rhombohedral Sb<sub>2</sub>Se<sub>2</sub>Te (R3m), +1.5% (0001) biaxial strain
functional: LAK
calculated band gap: 0.29 eV

rhombohedral Al<sub>2</sub>NP (R3m), -3% (0001) biaxial strain
functional: PBEsol
V/N: 14.3 Å³/atom

rhombohedral Fe<sub>2</sub>Zr<sub>2</sub>AsI (R3m)
functional: r2SCAN
remark: doubtful
direction-averaged hole mass m<sub>h</sub> (harmonic mean): 1.171 m0

corundum-type Ga<sub>2</sub>O<sub>3</sub>
functional: r²SCAN+D4
V/N: 9.6 Å³/atom
experimental value: Ga2O3 (C2/m): volume 10.44 Å³/atom (273 K, diffraction)

α-cristobalite SiO2 (P41212), +2% biaxial strain in the (100) plane, other dimensions held
functional: non-SCC DFTB (tight binding)
energy difference ΔE with respect to the unstrained lattice: 1.622 meV/atom
mean in-plane stress σ<sub>∥</sub> (positive = tensile): 0.970 GPa

rhombohedral ZnGeN<sub>2</sub> (R3m), at 10 GPa
functional: PBE+D3(BJ)
calculated band gap: 0.00 eV
experimental value: ZnGeN2 (Pna21) at ambient pressure: band gap 3.2 eV (powder, diffuse reflectance at room temperature)

tetragonal RuTiPb<sub>2</sub>O<sub>6</sub> (P4/mmm)
functional: PBE
V/N: 12.5 Å³/atom

monoclinic Zn<sub>5</sub>CdS<sub>3</sub>Se<sub>3</sub> (Cm), biaxially strained by +3% in the (100) plane, cell otherwise fixed
functional: LDA
remark: doubtful
energy difference ΔE with respect to the unstrained lattice: 17.78 meV/atom